Calculated properties

Pb3CdSSe3, two-dimensional (2D) nanosheet / DFT-HSE06 (remark: doubtful) / ionization potential: 4.95 eV
ZrTa2(10-10) surface [No. 194], 4.8 Å film / DFT (LDA) (remark: doubtful: it includes the strain energy of another functional's geometry) / surface energy per unit area: 2.42 J/m²
ordered Mg0.5Zn0.5Se(110) surface [No. 122], 4.1 Å film / DFT-HSE06 / electron affinity (EA): 3.03 eV
PdNi5Se8 [No. 119], neutral Se interstitial (Se_{i}), 28-atom cell, from the pure elements / DFT-HSE06 (remark: doubtful: it includes the strain energy of another functional's geometry) / E_form: 1.83 eV
Rb2CdSnTe4 [No. 121], neutral vacant Cd site (Va_{Cd}), 32-atom cell / DFT-r2SCAN / calculated largest E_g near the Fermi energy: 1.264 eV / calculated HOMO-LUMO gap: 0.000 eV
YNi2Zn4, slab cut parallel to the (100) plane, about 10 Å thick (on the ordered crystal's own axes), with Mg for the outermost Zn / DFT-HSE06 / near-Fermi-level density of states (DOS, window half-width ≈ 0.2 eV): 0.493 states/eV per atom
VSiC2 [No. 156], Bi on the Si site (Bi_{Si}) (site 2 of 3), 1 in 12 / vdW-DF-cx (remark: doubtful: it includes the strain energy of another functional's geometry) / substitution energy: 3.76 eV
YNiP2(100) surface [No. 119], 9.4 Å film / DFT-r2SCAN / work function: 3.93 eV
C14 Laves phase GdOs2, neutral vacant Gd site (Va_{Gd}), 36-atom cell / DFT-PBEsol / mean outward relaxation of the nearest neighbours around the defect: -0.034 angstrom / largest displacement of a host atom: 0.297 angstrom
cobalt antimony sulfide (CoSbS) [No. 14] / DFT-r2SCAN / mean atomic volume: 17.0 A^3/atom [experimental value: CoSbS (Pmn21): volume = 17.15 Å³/atom (diffraction)]
Ag8Cu(001) surface [No. 12], 10.7 Å film / EAM (force field) / surface energy per unit area: 1.01 J/m²
Y3Rh2NiIn3 [No. 189] / r2SCAN+rVV10 / near-Fermi-level density of states (DOS, window half-width ≈ 0.2 eV): 0.589 states/eV per atom